DFT results

HSE06 run on AuAgB2S4 (I-4) finished: mean atomic volume = 16.0 Å3/atom
PBEsol run on U2O2Te (I4/mmm) finished: mean atomic volume = 18.3 Å3/atom
r2SCAN run on Zn4RhSc5 (P4/mmm) finished: mean atomic volume = 18.1 Å3/atom
PBEsol run on PdCo2CrN (P4/mmm) finished: mean atomic volume = 10.7 Å3/atom
PBEsol run on Ga4AuAgPt2 (Pm), +2% biaxial strain in the (010) plane finished: mean atomic volume = 16.5 Å3/atom
SevenNet-0 (machine-learned potential) run on AlB2 (P6/mmm) finished: mean atomic volume = 8.6 Å3/atom
PET-OMat-S (machine-learned potential) run on TaAu3 (Pmmn) finished: mean atomic volume = 17.7 Å3/atom
PET-MAD-S 1.6 (machine-learned potential) run on Cr5B3 (I4/mcm), -0.75% biaxial strain in the (001) plane finished: mean atomic volume = 8.9 Å3/atom; vs measured: unstrained Cr5B3 (I4/mcm): volume 9.91 Å³/atom (diffraction)
EAM (force field) run on Cu2Ag2Ni3 (C2/m) finished: mean atomic volume = 13.4 Å3/atom
r2SCAN+D3(BJ) run on C10H4F2O2S (Pnma) finished: mean atomic volume = 11.1 Å3/atom; vs measured: volume 11.22 Å³/atom (120 K, diffraction)
PBEsol run on ScCd2CuTe4 (Ama2) finished: mean atomic volume = 31.8 Å3/atom
r2SCAN run on Ni4Cu3Co (P4/mmm) finished: mean atomic volume = 10.9 Å3/atom
r2SCAN run on Al5Cu2NiRu2 (Cm) finished: mean atomic volume = 14.2 Å3/atom
PBEsol run on Ta16Cu2Au2AlGa3 (I422), at 1.5 GPa finished: mean atomic volume = 16.6 Å3/atom
MACE-MPA-0 (machine-learned potential) run on Cu7Si2 (P-3m1), at 6 GPa finished: mean atomic volume = 11.6 Å3/atom
PET-OMat-S (machine-learned potential) run on Zn4Pd3AgBa2 (C222) finished: mean atomic volume = 22.3 Å3/atom